PBE gives Sc3IrC4 (Immm) a bulk elastic modulus of 189 GPa. r²SCAN gives CoAl(BO3)2 (R-3) a bulk elastic modulus of 233 GPa. r²SCAN gives Li5MnN4 (P-4m2) a crystal density of 2.47 g/cm3, a signed distance to the hull of all other phases (positive above) of 54 meV/atom and a cohesive energy of the solid of 3.58 eV atom⁻¹. Experimentally, CrAsO4 (phase not stated) has a formation enthalpy of -1062.1 kJ/mol (298.15 K). r²SCAN predicts that CrAsO4 (chromium arsenate) (Pnma) has an enthalpy of formation of -1.77 eV atom⁻¹. HSE06 predicts that Cs2TeF6 (P31c) has a calculated smallest valence-to-conduction band separation at the same k-point of 6.01 eV, a crystal density of 4.19 g/cm3 and a signed distance to the hull of all other phases (positive above) of -10 meV/atom. As measured, NO2 (P21/c) has a volume of 13.54 Å³/atom (228 K, diffraction). r2SCAN+D4 gives NO2 (nitrogen dioxide) (P2_1/m) an average volume per atom of 13.3 Å³ per atom. r²SCAN gives NaNi3ScO5 (P2/m) an average volume per atom of 10.0 Å³ per atom. PBE predicts that Mg4Ru7As6 (Im-3m) has a net spin moment of 0.11 μB/atom.